Simulation summary

[DFT (PBEsol)] Zr2Ti5C3N4 (R3m, #160), (0001) biaxial strain, ε = +2.4%: average DOS within approximately ±0.4 eV of the Fermi level = 0.322 states/eV per atom, energy relative to the unstrained structure = 18.87 meV per atom, average in-plane stress (tensile positive) = 11.97 GPa
[HSE06 hybrid DFT] Ca2CdTe3 (Immm, #71), at the lattice parameters of Ca2MgTe3: average electron effective mass = 0.63 mₑ
[AM05] akimotoite (MgSiO3) (R-3, #148): calculated energy gap = 6.20 eV; vs observed: MgSiO3 (enstatite, Pbca): band gap 8.8 eV (300 K, normal-incidence specular reflectance)
[r2SCAN meta-GGA] Ta3Pt2Ni (P21/m, #11): bulk modulus K = 238 GPa
[r2SCAN-L] BiGa2AlN4 (Ama2, #40): harmonic mean of the directional hole effective masses = 0.940 mₑ
[r2SCAN meta-GGA] GeSi7 (Cm): a = 12.81 Å, b-axis lattice constant = 3.866 Å, lattice constant c = 6.691 Å, ρ = 2.739 g/cm³, average nearest-neighbor distance = 2.357 Å, β (conventional cell) = 100.0 °
[HSE06@PBE] α-AgSbS2 (C2/c, #15), biaxially strained by +2.4% in the (100) plane, cell otherwise fixed: calculated smallest valence-to-conduction band gap at the same k-point = 2.398 eV; vs observed: unstrained AgSbS2 (miargyrite, C2/c): band gap 1.7 eV
[EAM (force field)] FePd (R-3m, #166): Voigt–Reuss–Hill shear modulus = 52.84 GPa, polycrystalline Young's modulus (Hill) = 143.8 GPa, stiffness matrix element C11 = 269.6 GPa, stiffness matrix element C12 = 135.7 GPa, stiffness matrix element C13 = 113.7 GPa, stiffness matrix element C33 = 282.3 GPa
[MACE-MPA-0 (machine-learned potential)] CsHgNO3Cl2 (P63/mmc): atomic volume = 23.0 A^3/atom
[r2SCAN-L] LuCu5 (F-43m, #216): average DOS within approximately ±0.2 eV of the Fermi level = 0.569 states/eV per atom
[MN15-L] CaCuFeGe2 (I-4m2, #119) (remark: not the ground state): calculated energy gap = 0.00 eV
[r2SCAN+rVV10] GeSe (P63/mmc, #194): enthalpy of formation = -0.08 eV per atom; vs observed: GeSe (Pnma): formation enthalpy -50.3 kJ/mol (298.15 K)
[HSE06 hybrid DFT] Cs3Ag2I (P4/mmm, #123): calculated energy gap = 0.45 eV
[r2SCAN+SOC] ZrIr6Al (P4/mmm, #123), ε_[001] = +2%, uniaxial: average DOS within approximately ±0.2 eV of the Fermi level = 0.793 states/eV per atom, energy relative to the unstrained structure = 4.043 meV per atom, uniaxial stress (tension positive) = 4.279 GPa
[DFT (PBEsol)] SrPdSn2 (Pnma, #62): enthalpy of formation = -0.67 eV per atom
[PET-OMAD-S (machine-learned potential)] hexagonal La2O3 (P-3m1), +1.2% shear strain between [0001] and [1-100] (remark: doubtful: it relaxed to a cell whose proportions differ from the given one's by over 8%): energy relative to the unstrained structure = 0.595 meV per atom, τ = 0.923 GPa
[DFT (PBEsol)] InNiF6 (R-3, #148), FM state: enthalpy of formation = -1.99 eV per atom
[r2SCAN meta-GGA] CoAg2Ni6Cu6 (Fmm2, #42), under 6 GPa pressure: total magnetic moment per atom = 0.36 Bohr magnetons per atom
[PET-OMat-S (machine-learned potential)] ZrZnPbAl (Pmmm, #47): enthalpy of formation = -0.12 eV per atom
[SG4] C6H4Br2S (P21/c, #14), under 1 GPa pressure (remark: doubtful): average electron effective mass = 6.13 mₑ
[SOGGA] Sr3Ag2Zn2Sb4 (P-3m1, #164): bulk modulus K = 49 GPa
[DFT (PBEsol)] Fe3Co4Ni5 (Pmm2, #25), (001) biaxial strain, ε = +1.5%: atomic volume = 10.7 A^3/atom
[DFT (PBEsol)] A15 V3Pt (Pm-3n): atomic volume = 13.4 A^3/atom; vs observed: volume 13.89 Å³/atom (diffraction)
[HISS] C14H10N4S4 (C2/m), -2.4% uniaxial strain along [001]: calculated energy gap = 0.00 eV